formula	space group	case	functional	remark	result	experiment
V4CuCaO12	P-1	ε_biax = +1.5% in the (001) plane	DFT-PBE	-	maximum first-shell bond length around oxygen 2.322 angstrom; out-of-plane strain normal to (001) -0.618 %	-
NaP2BiSe6	P21	-	PET-OMat-S (machine-learned potential)	-	atomic volume 26.9 A^3/atom	-
FeTe	-	two-dimensional crystal, in the FeSe lattice	DFT-HSE06	-	max. atomic spin moment ms 2.987 μ_B	-
Li2TaNbO6	R-3	-	DFT-PBEsol	without LO-TO splitting	highest phonon wavenumber at q = 0 (without LO–TO splitting) 890 cm⁻¹	-
LaCo9Zn2	R-3m	-	DFT-PBE	-	total magnetic moment per atom 1.10 μB/atom	-
ordered Ge0.5Si0.5O2	P-421m	-	DFT-PBEsol	-	atomic volume 8.6 A^3/atom	-
Al2Zr4CN	P-3m1	-	MS2	-	N(E) within ~0.2 eV of EF 0.355 states/eV per atom	-
Ni3TeO6	R3	-	HSEsol	-	max. atomic spin moment ms 1.689 μ_B	ordered moment = 1.93 μB (for Ni, taken as equal on the three Ni sites, at 1.5 K, by neutron diffraction, on a powder)
NiCo2Fe	Cmmm	ε_biax = -1% in the (001) plane	DFT-PBE	-	atomic volume 11.0 A^3/atom	-
α-VSr2O4	I4/mmm	ε_biax = -1.5% in the (110) plane	vdW-DF-cx	-	N(E) within ~0.2 eV of EF 0.326 states/eV per atom; spin polarization around the Fermi energy 82.67 %; max. atomic spin moment ms 0.723 μ_B	-
Sn3SSe5	P3m1	ε_biax = -1% in the (0001) plane	PBE+D3(BJ)	-	atomic volume 24.8 A^3/atom	-
AlAs	-	ε_biax = -3% in the (001) plane	PBE+D3	-	atomic volume 22.7 A^3/atom	unstrained AlAs (F-43m): volume = 22.67 Å³/atom (diffraction)
Al3GaSc2N6	Cm	-	SevenNet-l3i5 (machine-learned potential)	-	compression modulus 166 GPa	-
fluorite-type ScH2	Fm-3m	ε_biax = +1% in the (001) plane	DFT-r2SCAN	-	atomic volume 9.2 A^3/atom	unstrained ScH2 (Fm-3m): volume = 9.12 Å³/atom (diffraction)
Ga7CCl12	R-3	under 2 GPa	DFT (LDA)	-	N(E) within ~0.4 eV of EF 0.156 states/eV per atom	-
Zn2Hg2CdS5	Imm2	-	DFT-PBE	-	electron band mass 0.08 m0	-